- hexagonal CdTe, +2% equibiaxial strain in (11-20): HSE06 calculated lowest direct band-gap energy E_dir 1.334 eV, elastic strain energy 5.557 meV/atom, half-trace of the in-plane stress tensor (compression negative) 1.261 GPa; vs experimental value: CdTe (P63mc): band gap = 1.47 eV (film, UV-Vis absorption)
- CuBi2CrO6 (C2/m): r²SCAN density of states N(E) averaged over approximately EF ± 0.4 eV 0.257 states/eV per atom, spin polarization around the Fermi energy 96.16 %, maximum site-projected spin moment 1.990 μB
- NaKTeCl6 (P312): HSE06 calculated band gap 3.88 eV
- intermetallic AgCuAl2 (I4/mmm): r²SCAN-L volume 14.9 Å3/atom
- Na3Br2Cl (Cmcm): LDA directionally averaged hole effective mass (harmonic mean) 1.235 m_0
- ordered In0.25Ga0.25Al0.5P (Amm2): LDA formation energy per atom -0.46 eV/atom
- calcium barium bromide CaBa2Br6 (R-3m): rVV10 VRH shear modulus G 6.29 GPa, polycrystalline Young's modulus (Hill) 16.81 GPa, C11 35.07 GPa, C12 13.66 GPa, C13 15.58 GPa
- Hf2VMo2 (R-3m), +1.2% uniaxial strain along [11-20]: HSE06 lowest optical phonon frequency at Γ (imaginary shown as negative) 114.8 1/cm
- Cu2MgSiS2Te2 (C2): r²SCAN+D3(BJ) (remark: doubtful) directionally averaged hole effective mass (harmonic mean) 0.534 m_0
- PtSb2 (Fm-3m): optB86b-vdW volume 24.0 Å3/atom; vs experimental value: PtSb2 (Pa-3): volume = 22.28 Å³/atom (diffraction)
- rubidium cesium calcium hydride RbCsCaH4 (I4mm): G0W0+BSE binding energy of the first direct exciton 0.979 eV, lowest bright exciton energy 5.016 eV, n at 589 nm including e–h interaction 1.735
- magnesium lead oxide Mg6PbO8 (Fm-3m): GGA-PBEsol (remark: without LO-TO splitting) highest-frequency Γ mode without LO–TO splitting 575 1/cm
- ordered Sc0.5Al0.5N (P-4m2), +2% equibiaxial strain in (001): r²SCAN lowest optical phonon frequency at Γ (imaginary shown as negative) 294.2 1/cm, Tr(κL)/3 at room temperature 82.57 W/mK, phonon thermal conductivity κph in the plane normal to c at room temperature 93.42 W/mK, κL,c(300 K) 60.87 W/mK, isotopically pure lattice thermal conductivity κ_pure at room temperature, averaged over x, y and z 82.62 W/mK
- Y4SeS3Cl4 (Fmm2): LDA calculated band gap 2.55 eV
- SbNbO4 (Cmc21), -1.6% biaxial strain in the (001) plane: HSEsol calculated band gap 3.27 eV; vs experimental value: unstrained SbNbO4 (Pna21): band gap = 3.1 eV (powder)
- silver tin telluride AgSn2Te3 (Immm), uniaxial strain ε = +2% along [010]: HSE06 density of states N(E) averaged over approximately EF ± 0.2 eV 0.349 states/eV per atom, elastic strain energy 2.794 meV/atom, uniaxial normal stress (compression negative) 1.578 GPa
- copper gold bismuth selenide Cu2AuBiSe4 (I-42m): SevenNet-0 (machine-learned potential) volume 25.4 Å3/atom
- cesium silver bromide CsAg2Br3 (Immm): SevenNet-0+D3(BJ) (machine-learned potential) volume 31.6 Å3/atom
- strontium magnesium oxide Sr2Mg3O5 (Immm): GGA-PBEsol volume 12.8 Å3/atom
- ordered K0.5Rb0.5AlTe2 (P2/m): PET-OMAD-S (machine-learned potential) volume 35.6 Å3/atom
- TaCaNO2 (P4mm): SevenNet-l3i5 (machine-learned potential) K0 102 GPa
- In3GaN3As (P3m1): LDA+SOC calculated band gap 0.00 eV
- In3AlP3Bi (R3m): r²SCAN electron effective mass m* 0.06 m_0
- intermetallic SrMgPd2 (R-3m): GGA-PBEsol density of states N(E) averaged over approximately EF ± 0.2 eV 0.425 states/eV per atom, average band velocity magnitude at EF 5.587 10⁵ m/s, VRH shear modulus G 26.09 GPa, polycrystalline Young's modulus (Hill) 65.96 GPa, C11 103.4 GPa, C12 36.67 GPa